When Ac2ZnHg (Fm-3m) is calculated with LDA, the mean atomic volume is 28.9 Å³/atom.
We ran GGA-PBE on VHfN2 (P4/mmm, tetragonal) (remark: doubtful) and found that its spin polarization near EF is 43.80 % and its largest local magnetic moment (spin contribution) is 1.105 μ_B.
When NaNbS2 (P63/mmc) is measured, the volume is 17.81 Å³/atom (diffraction). We ran PET-OMAD-S (machine-learned potential) on NaNbS2 (P63/mmc) and found that its mean atomic volume is 17.5 Å³/atom.
We ran GGA-PBE on Ni3Ag3Sn2 (Pmm2) and found that its density of states within about 0.2 eV of the Fermi energy is 0.601 states/eV per atom.
When MoO2Br2 (Cc, monoclinic) (+3% [001]/[010] shear strain) is calculated with rev-vdW-DF2, the harmonic mean of the directional hole effective masses is 1.392 mₑ, the total energy per atom referenced to zero strain is 1.467 meV/atom and the shear stress is 0.694 GPa.
When AgIn (P-3m1) is calculated with GGA-PBE, the calculated energy gap is 0.00 eV.
As measured, RuTi (Pm-3m) at ambient pressure has a volume of 14.47 Å³/atom (diffraction). When B2 RuTi (under 4 GPa pressure) is calculated with GGA-PBEsol, the mean atomic volume is 13.9 Å³/atom.
Measurements on unstrained AlSb (F-43m) find a smallest direct gap of 2.2 eV. We ran HSE06@PBE on wurtzite AlSb (uniaxial [0001] strain of -1.5%) and found that its calculated smallest valence-to-conduction band gap at the same k-point is 1.468 eV.
When Cd3SeTe2 (P-3m1, trigonal) is calculated with MS2, the mean atomic volume is 25.5 Å³/atom.
When GeSiN2O (Cm, monoclinic) (+3% [010] uniaxial strain, lateral dimensions fixed) is calculated with GGA-PBE, the calculated smallest valence-to-conduction band gap at the same k-point is 3.133 eV.
When In4Y3N7 (C2/m, monoclinic) is calculated with PET-OMat-S (machine-learned potential) (remark: without LO-TO splitting), the highest Γ-point phonon frequency is 542 1/cm.
When Mo5ZrN6 (C2/m, monoclinic) is calculated with PET-OMAD-S (machine-learned potential), the ΔHf is -0.76 eV/atom.
We ran PBE+D4 on ordered Zn0.5Hg0.5S (P-4m2, tetragonal) and found that its electron band mass is 0.07 mₑ.
We ran TPSS on NiPtFeMn (Pmmm, orthorhombic) (+3% [100] uniaxial strain, lateral dimensions fixed) and found that its net magnetic moment μ is 1.86 μB per atom.
We ran GGA-PBE on Cu7MnSb4 (Amm2, orthorhombic) (uniaxial [001] strain of +2%) and found that its net magnetic moment μ is 0.27 μB per atom.
We ran PET-OMat-S (machine-learned potential) on ZrHf4C2N3 (Imm2, orthorhombic) (biaxially strained by -1.5% in the (001) plane) and found that its total energy per atom referenced to zero strain is 8.820 meV/atom and its avg. in-plane stress (+ = tension) is -7.970 GPa.
We ran r²SCAN on HfPbSi3O9 (P-6c2, hexagonal) and found that its ΔHf is -3.02 eV/atom.
When Ni2FeMn (Cmmm, orthorhombic) (biaxially strained by +1.2% in the (100) plane) is calculated with GGA-PBEsol, the mean atomic volume is 11.0 Å³/atom.
When tetragonal Ruddlesden-Popper Hf2Sr3O7 (uniaxial [110] strain of -1.2%) is calculated with LDA, the calculated smallest valence-to-conduction band gap at the same k-point is 3.734 eV.
We ran GGA-PBEsol on PbH2 (P4_12_12, tetragonal) and found that its harmonic mean of the directional hole effective masses is 0.993 mₑ.
We ran GGA-PBE on La2Mn3AuSi4 (P-4m2) and found that its net magnetic moment μ is 0.63 μB per atom.
When an isolated sheet of ScTeCl (uniaxial strain of +2% parallel to the shortest primitive vector) is calculated with LDA, the electron band mass is 0.87 mₑ.
Experiment gives ZnSe (zinc blende, F-43m) a highest zone-centre phonon of 205 cm⁻¹ (powder, 300 K, Raman scattering). We ran LDA on wurtzite ZnSe (P63mc) (remark: without LO-TO splitting) and found that its highest Γ-point phonon frequency is 223 1/cm.
As measured, TaB2 (AlB2 type, P6/mmm) has a formation enthalpy of -52 kcal/mol, or -0.752 eV/atom (298 K). We ran PW91 on TaB2 (P6_3/mmc, hexagonal) (remark: doubtful: it includes the strain energy of another functional's geometry) and found that its ΔHf is -0.65 eV/atom.